Calculated properties

Within DFT-r2SCAN, monoclinic In5Rh6Ta (space group #10) is found to have a ΔE_f of -0.53 eV/atom.

When NaTaO3 (orthorhombic perovskite, Pnma) is measured, the formation enthalpy is -1378 kJ/mol (powder, 298 K, oxide melt solution calorimetry with thermochemical cycle). rhombohedral sodium tantalum oxide (NaTaO3) (space group #167) was studied in r2SCAN+U, where its ΔE_f equals -2.98 eV/atom.

C12As4N12BrF31 (space group P1) was studied in HSE06+D3, where its ΔE_f equals -1.25 eV/atom.

Within DFT-r2SCAN, Na3NbO4 (space group I-43m) is found to have a ΔE_f of -2.43 eV/atom.

Within r2SCAN+U, trigonal WTl2O6 (space group #150) is found to have a ΔE_f of -1.43 eV/atom.

orthorhombic lead tetrafluoroberyllate (PbBeF4) (space group #62) was studied in r2SCAN+rVV10, where its ΔE_f equals -3.09 eV/atom.

Within DFT-r2SCAN, YScAl (space group I4/mmm) is found to have a ΔE_f of -0.32 eV/atom.

monoclinic Ga11Ru4Mg (space group #10) was studied in DFT-r2SCAN, where its ΔE_f equals -0.36 eV/atom.

Within r2SCAN+D4, orthorhombic Nb2Ta3O11ClF (space group #59) is found to have a ΔE_f of -2.93 eV/atom.

tetragonal Ti12Zr3Pb16TeO48 (space group #107) was studied in r2SCANh, where its ΔE_f equals -2.47 eV/atom.

hexagonal MoW2ZrScC5 (space group #186) was studied in DFT-r2SCAN, where its ΔE_f equals -0.40 eV/atom.

Within r2SCAN+rVV10, tetragonal ZnAg2SiTe4 (space group #121) is found to have a ΔE_f of -0.16 eV/atom.

rhombohedral TiBaP2 (space group #166) was studied in DFT-r2SCAN, where its ΔE_f equals -1.09 eV/atom.

Within DFT-r2SCAN, rhombohedral ZnFe9 (space group #166) is found to have a ΔE_f of 0.01 eV/atom.

monoclinic NbSbO4 (space group #9) was studied in DFT-r2SCAN, where its ΔE_f equals -2.30 eV/atom.

As measured, Sb2Se3 (Pnma) has a formation enthalpy of -127.7 kJ/mol (298 K). monoclinic antimony(III) selenide (Sb2Se3) (space group #12) was studied in HSE06+D3, where its ΔE_f equals -0.26 eV/atom.

Hf6W3Mo2Re6Zn (space group C2) was studied in DFT-r2SCAN, where its ΔE_f equals -0.32 eV/atom.

monoclinic SnBe2SiAs4 (space group #7) was studied in DFT-r2SCAN, where its ΔE_f equals -0.24 eV/atom.

Within r2SCANh, triclinic Zn16Si16N31H (space group #1) is found to have a ΔE_f of -0.91 eV/atom.

hexagonal VB3 (space group #194) was studied in DFT-r2SCAN, where its ΔE_f equals -0.54 eV/atom.

monoclinic IrZr (space group #11) was studied in DFT-r2SCAN, where its ΔE_f equals -0.94 eV/atom.

rhombohedral Cr2Br3Cl3 (space group #146) was studied in r2SCAN+U+rVV10, where its ΔE_f equals -1.20 eV/atom.

Within DFT-r2SCAN, tetragonal Re3MoRu4Sr5Rb3O32 (space group #81) is found to have a ΔE_f of -2.01 eV/atom.

tetragonal CuLaAsO (space group #129) was studied in DFT-r2SCAN, where its ΔE_f equals -1.95 eV/atom.